Simulation summary

Ag₃LiMn₂O₆ (space group C2/m) by PBE -> volume 11.7 Å³/atom
3R-tantalum diselenide by rev-vdW-DF2 -> theoretical energy gap 0.00 eV [measured: band gap 0 eV (a metal, no gap)]